Calculated properties

HLE17 run on Tl2GeI4 [I4/mmm], in the Cs2GeI4 lattice finished: calculated band gap = 1.45 eV
r²SCAN run on Hg2BiSbO6 [R-3] finished: formation energy = -1.05 eV per atom
r²SCAN run on VOCl, atomically thin sheet finished: magnetic moment per atom = 0.67 μ_B/atom
r²SCAN run on Pb3Hg2ZnTe6 [Cm] finished: formation energy = -0.31 eV per atom
optB88-vdW run on V2Ir3Zn [P4/mmm] (remark: doubtful: it includes the strain energy of another functional's geometry) finished: formation energy = -0.51 eV per atom
PBEsol run on BaTeP2O8 [C2/m] finished: formation energy = -2.21 eV per atom
rVV10 run on ordered MnIr2In0.5Al0.5 [P4/mmm] finished: magnetic moment per atom = 1.01 μ_B/atom
HSE06 run on ordered MgSn0.75Ge0.25As2 [P1] finished: volume per atom = 26.8 A^3/atom
HSE06 run on CaMg5ZnCu [C2/m] finished: average DOS within approximately ±0.4 eV of the Fermi level = 0.387 states/eV per atom
MACE-MPA-0 (machine-learned potential) run on Sc5Ga3 [P4/mmm] (remark: doubtful: it relaxed to a cell whose proportions differ from the given one's by over 8%) finished: single-crystal elastic constant C44 = 59.42 GPa, Poisson's ratio (Hill) = 0.351, polycrystalline longitudinal sound velocity = 4.757 km s⁻¹, transverse sound velocity v_t of the polycrystalline aggregate = 2.282 km s⁻¹, Debye temperature Θ_D from the average sound velocity = 278.0 K
HISS run on MgIn2ZrN4 [Pmm2] finished: calculated minimum direct energy gap = 2.487 eV
MACE-MPA-0 (machine-learned potential) run on YbAu3B2 [P6/mmm] (remark: doubtful: it relaxed to a cell whose proportions differ from the given one's by over 8%) finished: incompressibility = 117 GPa
PET-OMat-S (machine-learned potential) run on ZrPd6Ga [Cmmm], atomic ordering with Cmmm symmetry finished: incompressibility = 153 GPa
r²SCAN run on Lu3ScSb4 [Pm-3m] finished: reflectivity at 589 nm = 41.07 %, RI at 193 nm = 1.429, imaginary refractive index (193 nm) = 2.001
MACE-MPA-0 (machine-learned potential) run on Rb2K2MgBi2 [R-3m] finished: single-crystal elastic constant C44 = 2.77 GPa, Poisson's ratio (Hill) = 0.343, polycrystalline longitudinal sound velocity = 2.238 km s⁻¹, transverse sound velocity v_t of the polycrystalline aggregate = 1.094 km s⁻¹, Debye temperature Θ_D from the average sound velocity = 98.90 K
PET-OMAD-S (machine-learned potential) run on ordered GeSe0.25Te0.75 [Cm], -3.6% (001) biaxial strain finished: strain-induced change in total energy = 8.716 meV/atom, mean in-plane normal stress in the tension-positive convention = -1.461 GPa
PBEsol run on Zr4WMn5 [P4/mmm] finished: average DOS within approximately ±0.2 eV of the Fermi level = 0.900 states/eV per atom, near-E_F spin polarization = -33.42 %, polycrystalline shear modulus in the Voigt-Reuss-Hill approximation = 64.14 GPa, Young's modulus (Voigt–Reuss–Hill average) = 172.3 GPa, single-crystal elastic constant C11 = 336.2 GPa, single-crystal elastic constant C12 = 117.7 GPa
PET-OMAD-S+D3(BJ) (machine-learned potential) run on C4H8N2OS [P21/c], under 2 GPa pressure finished: lowest optical-branch frequency at the BZ center (negative for an imaginary mode) = 59.69 cm-1
HSE06+D3(BJ) run on PdNb2S6 [C2/m], -2% strain applied along the [010] axis finished: average DOS within approximately ±0.2 eV of the Fermi level = 0.116 states/eV per atom
PBEsol run on NiPtGe4 [P21212] finished: formation energy = -0.29 eV per atom
PBEsol run on Ga5AlAs2Sb4 [C2] (remark: doubtful: the gap is so narrow that the bands may be inverted) finished: harmonic mean of the directional hole effective masses = 0.047 mₑ
PBEsol run on Cu3TaS3Te [R3m], uniaxially strained by +2% along [1-100], zero transverse strain finished: calculated band gap = 1.52 eV
HSE06 run on Ga2Te5 [I4/m], +3% strain applied along the [100] axis finished: unit cell dimension c = 6.888 Å, theoretical density = 5.493 g/cm^3, ⟨d_NN⟩ = 2.699 Å, minimum distance from Te to its nearest neighbors = 2.646 Å, largest Te–ligand distance in the first coordination shell = 3.030 Å; vs expt.: unstrained Ga2Te5 (I4/m): a = 7.913, c = 6.848 Å (X-ray diffraction); unstrained Ga2Te5 (tetragonal, I4/m): density 5.85 g/cm³
r²SCAN run on TiSnSe4O12 [P-1] finished: electron effective mass = 2.48 mₑ